crystal & space group & system & method & result & expt. \\
\hline
Na2ZnTe2 & Ibam & - & HSE06 & theoretical band-gap energy 2.4 eV & - \\
LaTeCl & P4/nmm & - & r2SCAN & ε_s 17 & - \\
samarium niobate & P2/c & - & r2SCAN & shear modulus 68 GPa; Young's modulus 178 GPa & - \\
LiCd2BrCl4 & P3m1 & - & r2SCAN+D4 & formation energy per atom -1.5 eV atom⁻¹ & - \\
KBi2O2Cl3 & Cmcm & - & r2SCAN, of the electrons alone, at long wavelengths & refractive index 2.036; birefringence magnitude 0.335 & - \\
Sc2TlC & P6_3/mmc & - & phonons alone in PBEsol, at 300 K & electron MFP at 300 K 13.2 nm & - \\
CuScTe2 & P6_3mc & - & PBE & magnetic moment 0.0 Bohr magnetons per atom & - \\
lead tin fluoride & Pmmn & - & r2SCAN+rVV10 & magnetic moment 0.0 Bohr magnetons per atom & - \\
cesium tantalate & R3m & - & r2SCAN+rVV10 & formation energy per atom -2.7 eV atom⁻¹ & - \\
Lu2(BO3)F3 & R32 & - & HSE06 & theoretical minimum direct band gap 7.82 eV; crystal density 6.59 g/cm³ & - \\
AlAsCl6 & P-3 & - & an optimally tuned hybrid (PBE-based, with a spin-orbit correction) & excess of the minimum direct energy gap over E_g as predicted by the optimally tuned hybrid 0.08 eV & - \\
CaMn2Sb2 & P-3m1 & transition: Néel & r2SCAN linear response & Weiss constant θ from linear-response J_ij -1260 K & - \\
LaPtSi3 & I4mm & - & r2SCAN & crystal density 7.56 g/cm³; energy above the convex hull of competing phases -1 meV per atom; cohesive energy (E_coh) 5.61 eV atom⁻¹; N(E_F) 0.25 per eV per atom & - \\
SnGe2O6 & C2/m & - & HSE06 & cell volume per atom 11 Å^3/atom & - \\
LaSb2O4Cl & P4/mmm & - & r2SCAN & cell volume per atom 17 Å^3/atom & - \\
calcium fluoride & Fm-3m & - & HSE06, of the electrons alone, at long wavelengths & birefringence magnitude 0.000; refractive index 1.451 & refractive index = 1.434 (at 589 nm); CaF2 (Fm-3m): size of the birefringence = 0.0025 (evaporated film, from columnar microstructure, optic axis normal to film) \\